Simulation summary

Calculations on K2YScO4 (space group C2/m) with DFT (r2SCAN) yield a calculated band gap of 4.26 eV.
With HSE06+D3, we obtain for monoclinic Sb2O3 (space group P2_1/m) a calculated band gap of 3.61 eV. Experiment gives Sb2O3 (senarmontite, Fd-3m) a band gap of 4.2 eV.
Calculations on Y2ONF (space group P-3m1) with hybrid DFT (HSE06) yield a calculated band gap of 4.92 eV.
With hybrid DFT (HSE06), we obtain for trigonal K3NaMo2O8 (space group P-3m1) a calculated band gap of 6.25 eV.
Calculations on Lu2Cu2SeS3 (space group P3m1) with hybrid DFT (HSE06) yield a calculated band gap of 2.23 eV.
With hybrid DFT (HSE06), we obtain for Li2BeF4 (space group Fddd) a calculated band gap of 10.52 eV.
With hybrid DFT (HSE06), we obtain for monoclinic LiGaSi2N4 (space group Pc) a calculated band gap of 5.37 eV.
Calculations on monoclinic BaV2O6 (space group C2/m) with hybrid DFT (HSE06) yield a calculated band gap of 3.95 eV.
With hybrid DFT (HSE06), we obtain for rhombohedral ClO3F (space group R3m) a calculated band gap of 6.76 eV.
Calculations on rhombohedral NaLiNb2O6 (space group R3) with hybrid DFT (HSE06) yield a calculated band gap of 4.74 eV.
Calculations on tetragonal RbAlTe2 (space group I-42d) with hybrid DFT (HSE06) yield a calculated band gap of 2.92 eV.
With hybrid DFT (HSE06), we obtain for orthorhombic ordered GeSe0.5S0.5 (space group Pmc2_1) a calculated band gap of 1.59 eV. Experimentally, GeSe0.5S0.5 (alloy, Pnma) has a band gap of 1.28 eV (optical absorption).
With hybrid DFT (HSE06), we obtain for YInS3 (space group R3m) a calculated band gap of 2.02 eV.
Calculations on orthorhombic AsSBr (space group Ama2) with optB86b-vdW yield a calculated band gap of 1.83 eV. Experimentally, AsSBr (phase not stated) has a band gap of 2.5 eV (temperature dependence of conductivity).
Calculations on triclinic CaGaAlO4 (space group P1) with hybrid DFT (HSE06) yield a calculated band gap of 5.35 eV.
With hybrid DFT (HSE06), we obtain for monoclinic ScTiTaO6 (space group Pc) a calculated band gap of 4.80 eV.
With hybrid DFT (HSE06), we obtain for monoclinic CsPdBr3 (space group C2/m) a calculated band gap of 2.53 eV.
With hybrid DFT (HSE06), we obtain for K2InBr3 (space group Immm) a calculated band gap of 3.57 eV.
Calculations on orthorhombic SnBrF (space group Aem2) with hybrid DFT (HSE06) yield a calculated band gap of 3.24 eV.
With hybrid DFT (HSE06), we obtain for orthorhombic PbTiO3 (space group Cmcm) a calculated band gap of 2.93 eV.
With HSE06+D3, we obtain for Rb2AgBiCl6 (space group Fm-3m) a calculated band gap of 2.76 eV.
Calculations on hexagonal KZnAs (space group P6_3/mmc) with hybrid DFT (HSE06) yield a calculated band gap of 1.24 eV.
With DFT (r2SCAN), we obtain for SrGe2O5 (space group P-1) a calculated band gap of 3.21 eV.
Calculations on orthorhombic KBa2Ta3O10 (space group Amm2) with hybrid DFT (HSE06) yield a calculated band gap of 3.29 eV. Experiment gives KBa2Ta3O10 (phase not stated) a band gap of 3.5 eV (powder).